According to DFT (PBEsol), a (100)-oriented surface of LiCoPO$_{4}$ (lithium cobalt(II) phosphate) (I-4) (4.8 Å film) has a VBM depth below vacuum of 5.4 eV.

At the HSEsol level, the (10-10) surface of 4H-SiC (P63mc) (8.0 Å film, hydrogen-capped) shows a calculated direct band gap of 3.668 eV. Measurements on bulk SiC (cubic, F-43m) find a smallest direct gap of 6.0 eV (300 K).

According to r²SCAN+D3(BJ), substitutional Br on the Se site (site 1 of 5) in Hf$_{3}$SSe$_{5}$ (P3m1) (1 in 20) has an a-axis length of 3.726 Å, a c lattice constant of 18.51 Å, an average distance from the dopant site to its 3 nearest neighbors of 2.785 Å and a relative change in volume per atom of -0.206 %.

At the DFT (PBEsol) level, Ti$_{2}$PtNiSi$_{2}$ (P2$_{1}$/m) shows a calculated bandgap energy of 0.0 eV.

At the rev-vdW-DF2 level, a 2D sheet of WSSe (P-3m1) (4 layers) shows an electron effective mass of 0.56 m_e.

According to DFT (PBEsol), A-type scandium(III) oxide has a mean atomic volume of 11 Å³ per atom. Experiment gives Sc2O3 (Ia-3) a volume of 11.92 Å³/atom (diffraction).

At the SCAN level, the (100) surface of GeSi5 (Imm2) (7.8 Å film, hydrogen-capped) shows an electron affinity of 3.5 eV.

According to DFT (PBE), HfSnGe3SiN8 (Pm) has an electron effective mass of 0.29 m_e.

According to DFT (PBE), the (111) surface of L12 Fe3Ni (Pm-3m) (8.0 Å film) (remark: doubtful: it includes the strain energy of another functional's geometry) has an E$_{surf}$ of 2.1 J m⁻².

According to DFT (PBE), Be3Zn3Se3Te2S (P31m) has an electron effective mass of 0.46 m_e.

At the hybrid DFT (HSE06) level, substitutional P on the S site (next to 3 Cd and 1 Hg) in CdHgS$_{2}$ (R3m) (1 in 14) shows a calculated widest gap in the density of states around E$_{F}$ of 0.689 eV, a calculated HOMO-LUMO energy gap ΔE$_{HL}$ of 0.160 eV, a total magnetic moment per cell of 1 μB and a maximum local spin moment of 0.124 μB.

According to PBE+D4, a (11-20)-oriented surface of MgHg$_{2}$S$_{2}$Se (P3m1) (4.3 Å film) has an electron affinity of 3.9 eV.

According to PET-OMat-S (machine-learned potential), LiCo3Fe3Si2Ge2 (R3m) has a mean atomic volume of 12 Å³ per atom.

According to DFT (LDA), a (111)-oriented surface of L12 ScIr$_{3}$ (11.2 Å film) has a calculated bandgap energy of 0.0 eV.

According to DFT (r2SCAN), substitutional H on the O site in CuO (copper(II) oxide) (P4$_{2}$/mmc) (1 in 16) has an average DOS within approximately ±0.4 eV of the Fermi level of 0.503 states/eV per atom.

According to DFT (PBE), a (010)-oriented surface of Pt$_{2}$GeSi (Pmc2$_{1}$) (6.0 Å film) has a WF of 4.6 eV.

According to DFT (LDA), a (11-20)-oriented surface of In$_{2}$AlSb$_{3}$ (P3m1) (9.1 Å film) (remark: doubtful: it includes the strain energy of another functional's geometry) has an E$_{surf}$ of 0.6 J m⁻².

According to PBE+D3(BJ), substitutional Sc on the vanadium site (next to 3 Se and 3 Te) in V$_{2}$S$_{2}$SeTe (P3m1) (25% Sc) has an average DOS within approximately ±0.4 eV of the Fermi level of 0.545 states/eV per atom, a spin polarisation of the electronic states near the Fermi level of -23.34 %, a total magnetic moment per cell of 2.388 μB and a maximum local spin moment of 0.888 μB.

At the DFT (LDA) level, a 2D sheet of MoReS$_{4}$ (Cm) (2 layers) shows a WF of 4.7 eV.

At the PBE0@PBE level, SnSi$_{3}$O$_{8}$ (Cmmm) shows a calculated widest gap in the density of states around E$_{F}$ of 6.251 eV and a calculated HOMO-LUMO energy gap ΔE$_{HL}$ of 6.251 eV.

According to PBEsol+D3, a (11-20)-oriented surface of wurtzite cadmium(II) sulfide (P6$_{3}$mc) (8.3 Å film) has a calculated direct band gap of 2.075 eV. In the lab, bulk CdS (hexagonal, P63mc) shows a band gap of 2.42 eV.

At the DFT (r2SCAN) level, the (100) surface of CuBiOTe (P4/nmm) (6.1 Å film) shows a WF of 3.7 eV.

According to DFT (PBEsol), a (10-10)-oriented surface of RuNiSi (P-62m) (11.5 Å film) has an average DOS within approximately ±0.2 eV of the Fermi level of 1.011 states/eV per atom.

At the DFT (PBE) level, In2Ga4ScAlO12 (P1) (remark: doubtful: it includes the strain energy of another functional's geometry) shows a heat of formation of -2.0 eV atom⁻¹.

According to DFT (LDA), a 2D sheet of Al$_{4}$InGaTe$_{3}$Se$_{3}$ (remark: doubtful: it includes the strain energy of another functional's geometry) has a ΔE$_{mix}$ vs. isostructural 2D In$_{5}$GaTe$_{3}$Se$_{3}$ and 2D Al$_{5}$GaTe$_{3}$Se$_{3}$ of -5.434 meV/atom.

According to DFT (r2SCAN), Hf$_{2}$ZrC$_{3}$ (C2/m) has a mean atomic volume of 13 Å³ per atom.

According to EAM (force field), CuNi11Al4 (Pm-3m) has a shear modulus (VRH average) of 33.60 GPa, a VRH-averaged elastic modulus E of 91.53 GPa, a highest phonon frequency at q = 0 for the cell used in the calculation of 335.2 cm-1 and a ΔH$_{mix}$ relative to Cu$_{3}$Al (Fm-3m) and Ni$_{3}$Al (Fm-3m) of 4.868 meV/atom.

According to PBE+D3(BJ), a 2D sheet of ScPd$_{5}$I$_{2}$ (I4/mmm) (2 layers) has a WF of 4.5 eV.

At the PBE+D3(BJ) level, substitutional Sb on the Mo site in WMoS$_{4}$ (P-6m2) (under +2% of biaxial strain in the (0001) plane, 1 in 4) shows an a-axis length of 3.213 Å, a c lattice constant of 11.98 Å, an average distance from the dopant site to its 6 nearest neighbors of 2.524 Å and a relative change in volume per atom of -0.322 %.

According to DFT (PBEsol), a neutral vacant Mg site in MgTa$_{2}$O$_{6}$ (magnesium ditantalate) (Pmn2$_{1}$) (36-atom cell) has a total magnetic moment per cell of 2 μB and a maximum local spin moment of 0.233 μB.

According to DFT (LDA), a neutral O interstitial in In3Sb (Pm-3m) (32-atom cell) has an average DOS within approximately ±0.4 eV of the Fermi level of 0.452 states/eV per atom.

At the DFT (PBEsol) level, Hg2SSe (Cm) shows an a-axis length of 15.72 Å, a cell length b of 4.254 Å, a c lattice constant of 7.372 Å, a mass per unit volume of 7.806 g cm⁻³, an avg. NN distance r$_{NN}$ of 2.580 Å and a conventional-cell β of 117.9 degrees.